{"formula": "Ni3Pd3InSn", "sg": "Pm", "case": "+1% biaxial strain in the (010) plane", "xc": "DFT (PBEsol)", "V/N [Å³ per atom]": 14}
{"formula": "selenium dioxide", "sg": "P1", "xc": "rev-vdW-DF2", "G_H [GPa]": 10.20, "Young's modulus (Voigt–Reuss–Hill average) [GPa]": 26.34, "Poisson's ratio (Voigt–Reuss–Hill average)": 0.290}
{"formula": "NiPd2CuSn4", "sg": "C2/m", "xc": "DFT (PBEsol)", "DOS within ~0.2 eV of E_F [states/eV per atom]": 0.464}
{"formula": "Ti2CuAl2", "sg": "R3m", "case": "+2% uniaxial strain along [0001]", "xc": "EAM (force field)", "V/N [Å³ per atom]": 17}
{"formula": "V3Ru2", "sg": "P4/mmm", "case": "+2% biaxial strain in the (110) plane", "xc": "DFT (PBEsol)", "V/N [Å³ per atom]": 13}
{"formula": "C18H8B2N4O4", "sg": "P-1", "case": "at 2 GPa", "xc": "r2SCAN+rVV10", "V/N [Å³ per atom]": 10, "experiment": "C18H8B2N4O4 (P-1) at ambient pressure: volume = 11.64 Å³/atom (173 K, diffraction)"}
{"formula": "Ba2Sc2O5", "sg": "P4/mmm", "xc": "SevenNet-0 (machine-learned potential)", "formation energy per atom [eV/atom]": -3.2}
{"formula": "HfSc3Zn2Al6", "sg": "R3m", "xc": "vdW-DF3-opt1", "V/N [Å³ per atom]": 17}